crystal	symmetry	theory	remark	result	experiment
hexagonal cadmium(II) sulfide	-	r²SCAN+rVV10	-	bulk modulus B 63 GPa	bulk modulus = 64.3 GPa
Li$_2$SO$_4$·H$_2$O	P2$_1$	r²SCAN+rVV10	-	magnetic moment 0.0 μ_B/atom	-
YMnSi	P4/nmm	r²SCAN	not an altermagnet	maximum spin polarization of the current over all directions 0.00 %; max. AM spin splitting 0.00 eV; average altermagnetic spin splitting 0.000 eV	-
AgAlSeS	Cc	r²SCAN	-	volume 23 A^3/atom	-
Fe$_2$Co$_2$Al$_7$	C2/m	r²SCAN	-	magnetic moment 0.5 μ_B/atom	-
Cs$_2$BeO$_2$	P2$_1$/c	r²SCAN	-	bulk modulus B 19 GPa	-
spinel Y$_2$MgS$_4$	-	r²SCAN+rVV10	-	magnetic moment 0.0 μ_B/atom	-
half-Heusler ZrRhSb	-	r²SCAN+rVV10	-	volume 21 A^3/atom	-
chalcopyrite copper aluminium diselenide	I$\bar{4}$2d	r²SCAN	-	ε$_∞$ (r2SCAN) 6.95	electronic permittivity = 6.3 (chalcopyrite, from refractive index squared)
(013)-oriented Fe$_5$AlSi$_4$ surface	P2$_1$2$_1$2$_1$	r²SCAN	-	work function Φ 4.6 eV	-
strontium orthoplumbate (Sr$_2$PbO$_4$)	Pbam	r²SCAN, at 300 K with vibrations	-	equilibrium volume at room temperature (r2SCAN + phonons) 15.89 A^3/atom	volume = 15.47 Å³/atom (diffraction)
Fe$_5$B$_2$	Cmmm	PBEsol+DMFT at 600 K with a fixed double counting, paramagnetic	-	band gap of the paramagnetic state from DMFT 0.0 eV; maximum DMFT instantaneous local moment √⟨m_z²⟩ 2.47 μ_B; maximum single-axis long-lived local moment of the paramagnetic phase from DMFT 2.01 μ_B	-